DFT results

Measurements on ZnSiP2 (I-42d) find a bulk modulus of 97.5 GPa (powder). At the optB88-vdW level, chalcopyrite-type ZnSiP$_{2}$ shows a bulk modulus B of 85 GPa.
According to GGA-PBE, AgPd(IO$_{3}$)$_{3}$ in P$\bar{1}$ (remark: it relaxed far from the starting structure) has a ΔH$_{f}$ of -0.26 eV per atom.
In experiments on Bi2Se3 (R-3m), a = 4.14, c = 28.701 Å (rhombohedral, 300 K, hexagonal setting, powder XRD). According to vdW-DF2, rhombohedral Bi$_{2}$Se$_{3}$ has a lattice constant a of 4.339 Å and a lattice constant c of 30.409 Å.
According to revPBE, palmierite-type Ba$_{3}$V$_{2}$O$_{8}$ (remark: the highest polar mode's) has a frequency of the q = 0 transverse optical mode of 830 cm-1.
According to HSE06+D3, L12 ZrRh3 in Pm-3m has a ΔH$_{f}$ of -0.93 eV per atom.
Measurements on ErPO4 (I41/amd) find a volume of 11.73 Å³/atom (diffraction). According to r²SCAN+D3, xenotime ErPO$_{4}$ has an average volume per atom of 11.5 Å³ per atom.
As measured, NiTiO3 (R-3) has a formation enthalpy of -287.35 kcal/mol (298 K). At the revPBE+D3 level, ilmenite-type NiTiO$_{3}$ (remark: D3 may have made this false) shows a ΔH$_{f}$ of -1.99 eV per atom.
Experiment gives YbS (Fm-3m) a volume of 22.87 Å³/atom (diffraction). At the BEEF-vdW level, rock-salt YbS shows an average volume per atom of 22.8 Å³ per atom.